MACE-MPA-0 (machine-learned potential) run on BaCa8As2P4 (space group P1) finished: polycrystalline shear modulus in the Voigt-Reuss-Hill approximation = 21.16 GPa, Hill-averaged Young's modulus = 54.05 GPa, maximum phonon frequency at Γ (simulation cell) = 255.1 1/cm, ΔH_mix relative to BaCa8As6 (R-3) and BaCa8P6 (R-3) = 4.227 meV atom⁻¹, ν_VRH = 0.277, polycrystalline longitudinal elastic wave velocity vl = 4.934 km s⁻¹
optB88-vdW run on InSe (space group C2/m, no. 12), (100)-plane biaxial strain: -0.75% (remark: doubtful: it relaxed to a cell whose proportions differ from the given one's by over 8%) finished: computed electronic band gap = 0.60 eV [experiment: unstrained InSe (phase not stated): band gap = 1.32 eV (0 K)]
PBEsol run on Ba2ZnO3 (space group Pnma, no. 62), at the lattice parameters of Sr2ZnO3 (remark: without LO-TO splitting) finished: highest-frequency Γ mode without LO–TO splitting = 554 1/cm
LDA run on Ba3HfSn2O9 (space group P-3m1, no. 164) (remark: doubtful: it includes the strain energy of another functional's geometry) finished: formation energy per atom = -2.97 eV atom⁻¹
DD-RSH-CAM run on 2H-YCuO2 (space group P63/mmc, no. 194), -1.6% axial strain in the [0001] direction finished: computed electronic band gap = 4.91 eV [experiment: unstrained YCuO2 (phase not stated): optical gap = 3.5 eV]
r²SCAN run on K3VO4 (space group I-42m), +2% biaxial strain in the (001) plane, other dimensions held finished: average nearest-neighbor distance = 2.086 Å, smallest first-neighbour distance of oxygen = 1.725 Å, longest center-to-vertex distance in the O coordination polyhedron = 1.725 Å
PBEsol run on AgCuGa2O4 (space group P-6m2, no. 187), (0001)-plane biaxial strain: -1.2% finished: lowest ω_opt(Γ) (< 0 if imaginary) = 44.95 1/cm
PBEsol run on CaZnSSe (space group P-4m2) finished: mean electronic dielectric constant ε∞ = 5.325, long-wavelength index of refraction (isotropic average) = 2.308, double refraction (ne − no) = -0.037
PBEsol run on SrCaMgP2 (space group Cmc21, no. 36) (remark: doubtful) finished: mean electronic dielectric constant ε∞ = 8.322, average lattice thermal conductivity at 300 K = 3.058 W/mK, orientation-averaged phonon thermal conductivity at 300 K for isotopically pure material = 3.083 W/mK, long-wavelength index of refraction (isotropic average) = 2.885
BEEF-vdW run on NaFeO3 (space group R-3, no. 148) finished: V/N = 11.5 A^3/atom
PBEsol run on Mg4AuCu (space group I422, no. 97) finished: formation energy per atom = -0.28 eV atom⁻¹
HSE06 run on MgBeSi2P4 (space group I-4, no. 82) (remark: doubtful: it includes the strain energy of another functional's geometry) finished: ΔH_mix relative to MgSiP2 (I-42d) and BeSiP2 (I-42d) = 56.09 meV atom⁻¹
LDA run on Rb2TeO2F4 (space group I4/m, no. 87) finished: formation energy per atom = -2.32 eV atom⁻¹
rVV10 run on Sn2TeSe6 (space group P-31m, no. 162) finished: B0 = 31 GPa
r²SCAN run on Ag2Se (space group P-3m1, no. 164) finished: V/N = 20.6 A^3/atom [experiment: Ag2Se (P212121): volume = 19.86 Å³/atom (290 K, diffraction)]
HSE06 run on CaScPt2Zn (space group I-4m2) finished: V/N = 20.4 A^3/atom
PBEsol run on B5P3AsSb (space group R3m, no. 160) finished: lowest ω_opt(Γ) (< 0 if imaginary) = 89.91 1/cm
r2SCAN+D3(BJ)-ATM run on Na4Ag2Br3Cl3 (space group Amm2, no. 38) (remark: doubtful: it includes the strain energy of another functional's geometry) finished: ΔH_mix relative to Na2AgCl3 (I4/mmm) and Na2AgBr3 (I4/mmm) = 7.577 meV atom⁻¹
PBEsol run on FrRuCl4F2 (space group P-1, no. 2) (remark: not the ground state) finished: vt (polycrystal) = 0.890 km s⁻¹, Debye temperature derived from elastic moduli = 100.3 K
r²SCAN run on Hf2WN (space group Immm, no. 71) (remark: without LO-TO splitting) finished: highest-frequency Γ mode without LO–TO splitting = 726 1/cm
LDA run on Pt2CuAl (space group P4/mmm, no. 123) finished: V/N = 13.3 A^3/atom
r2SCAN+D3(BJ) run on Sr2LaTaO6 (space group C2/m) finished: V/N = 15.0 A^3/atom
BLYP run on LiMn2GaO4 (space group I-42m, no. 121) (remark: not the ground state) finished: computed electronic band gap = 0.00 eV
PBEsol run on InGa3P3Sb (space group P3m1, no. 156) finished: V/N = 23.4 A^3/atom
r²SCAN run on Zr4GaO2S (space group P-6m2, no. 187), at the lattice parameters of Zr4GaN2S finished: density of electronic states g(E) within roughly 0.2 eV on either side of the Fermi level = 0.817 states/eV per atom
rVV10 run on Ca2Al2Se5 (space group P-3m1, no. 164) finished: V/N = 26.7 A^3/atom
SevenNet-l3i5 (machine-learned potential) run on TaPt2Ni (space group I4/mmm, no. 139) finished: V/N = 15.0 A^3/atom
PET-OMat-S (machine-learned potential) run on BaLaPd2P2 (space group P-3m1, no. 164) finished: V/N = 23.1 A^3/atom
HSE06 run on WPd3 (space group P63/mmc, no. 194) finished: B0 = 244 GPa
MACE-MPA-0 (machine-learned potential) run on CoNi3Pt2 (space group P3m1, no. 156) finished: lowest ω_opt(Γ) (< 0 if imaginary) = 39.89 1/cm
PET-OMat-S (machine-learned potential) run on Hf2ZnN (space group R-3m, no. 166) finished: polycrystalline shear modulus in the Voigt-Reuss-Hill approximation = 80.65 GPa, Hill-averaged Young's modulus = 201.7 GPa, single-crystal elastic constant C11 = 274.6 GPa, single-crystal elastic constant C12 = 77.51 GPa, single-crystal elastic constant C13 = 78.11 GPa, single-crystal elastic constant C33 = 205.1 GPa
r²SCAN run on MoAs2 (space group Fd-3m) (remark: without LO-TO splitting) finished: highest-frequency Γ mode without LO–TO splitting = 337 1/cm